First-principles data

[DFT (r2SCAN)] YGaN₂ in P4̄m2, tetragonal, +0.5% uniaxial strain along [100]: strain energy per atom = 0.147 meV atom⁻¹, uniaxial stress σ (positive in tension) = 0.719 GPa
[AFQMC] LiBrF₄ in I4̄, tetragonal: E_coh = 2.643 eV atom⁻¹
[SevenNet-0 (machine-learned potential)] tetragonal SrNbO₃: V/N = 13.6 A^3/atom [measured: SrNbO3 (Pnma): volume 13.07 Å³/atom (diffraction)]
[rVV10] V₄IBr₇ in P3m1, trigonal (remark: not the ground state): CBM effective mass = 1.07 m₀
[DFT (r2SCAN)] Sc₃ZnAl₂ in P4/mmm, tetragonal: density of states N(E) averaged over approximately E_F ± 0.2 eV = 0.501 states/eV per atom
[r2SCAN+SOC] TaW₂Ti₂ in I4/mmm, tetragonal: heat of formation = 0.03 eV atom⁻¹
[DFT-PBEsol] RbBiTe₂ in R3̄m, rhombohedral: heat of formation = -0.60 eV atom⁻¹
[hybrid DFT (HSE06)] Cd₃Zn₃SeTe₅ in P3m1, trigonal, +1% uniaxial strain along [0001]: mean strain normal to the load axis = -0.277 %
[DFT-PBEsol] Ga₄P₂AsSb in P3m1, trigonal: wavenumber of the lowest-lying optical phonon at the Brillouin zone centre (negative if imaginary) = 40.00 cm⁻¹
[hybrid DFT (HSE06)] Rb₂TeSOF₄ in Cm, monoclinic: computed minimum direct energy gap = 3.517 eV
[hybrid DFT (HSE06)] Y₂MoO₆ in I4̄2m, tetragonal: calculated density = 4.823 g/cc, average nearest-neighbor distance ⟨d_NN⟩ = 1.983 Å, a = 4.075 Å, cell parameter along the c axis = 15.33 Å, average Y-site bond length (6 nearest neighbors) = 2.283 Å
[hybrid DFT (HSE06)] Ag5Pb in R32: density of states N(E) averaged over approximately E_F ± 0.2 eV = 0.253 states/eV per atom
[DFT-PBEsol] Sr₂SeS₅ in P1, triclinic (remark: doubtful): static relative permittivity = 11.5
[hybrid DFT (HSE06)] Hg₃ZnTe₄ in Pm, monoclinic: computed bandgap = 0.39 eV
[hybrid DFT (HSE06)] La7In in Fm-3m: polycrystalline Poisson's ratio ν (Hill average) = 0.305, polycrystalline longitudinal sound velocity = 2.644 km s⁻¹, shear sound speed (polycrystalline) = 1.401 km s⁻¹, elastic-constant Debye temperature T_D = 142.3 K
[DFT (r2SCAN)] Rh₃Al in P4/mbm, tetragonal: density of states N(E) averaged over approximately E_F ± 0.4 eV = 0.797 states/eV per atom